Simulation summary

Task: estimate the PBE result for MgMn2Se3 [Cmcm].
Answer: net magnetization 0.00 μB/atom

Task: estimate the PBEsol result for Sr2ZrSnO6 [P4/m].
Answer: harmonic mean of the directional hole effective masses 1.125 m₀

Q: What does PBE give for VNbS4 [Cmmm]?
A: The ρ_calc is 3.933 g/cc, the mean nearest-neighbour distance is 2.374 angstrom, the cell length a is 8.302 angstrom, the lattice parameter b is 8.375 angstrom, the c-axis length is 3.304 angstrom and the average S-site bond length (3 nearest neighbors) is 2.404 angstrom.

Task: estimate the WC result for MoFeCu2 [Pmmm].
Answer: net magnetization 0.00 μB/atom

Q: What does PBE give for MgNa2SnSe4 [C2/m]?
A: The ΔH_f is -0.90 eV per atom.

Task: estimate the PET-OMat-S+D3(BJ) (machine-learned potential) result for WS2 [P63/mmc] (+1.5% uniaxial strain along [1-100], other dimensions held).
Answer: E(ε) − E(0) 2.750 meV per atom and σ (uniaxial, tension positive) 3.308 GPa

Task: estimate the PBE result for Ta2Co3Ag [R-3m].
Answer: ρ_calc 12.88 g/cc, mean nearest-neighbour distance 2.582 angstrom, cell length a 4.887 angstrom, c-axis length 12.09 angstrom and average Ta-site bond length (16 nearest neighbors) 2.907 angstrom

Task: estimate the PBE result for HfV2N3 [I4/mmm] (remark: doubtful: it includes the strain energy of another functional's geometry).
Answer: ΔH_f -1.39 eV per atom

Q: What does PBEsol give for SrPd2As2 [I4/mmm] (+1% biaxial strain in the (001) plane) (remark: doubtful: the k-mesh, or the interpolation on it, may be too coarse)?
A: The mean density of states in a window of roughly ±0.2 eV centred on E_F is 0.387 states/eV per atom.

Q: What does PET-OMAD-S (machine-learned potential) give for Hf2TaNbC4 [P4mm]?
A: The energy per atom referenced to the P4/mmm atomic arrangement is 9.210 meV per atom.

Task: estimate the HSE06 result for cubic perovskite lead(II) titanate (pressure: 12 GPa).
Answer: theoretical electronic band gap 2.59 eV

Task: estimate the MACE-MPA-0 (machine-learned potential) result for ditantalum pentoxide [Pbam] (remark: doubtful: it relaxed to a cell whose proportions differ from the given one's by over 8%).
Answer: atomic volume 17.4 Å³ per atom
Experimentally, Ta2O5 (Pmmm) has a volume of 12.73 Å³/atom (diffraction).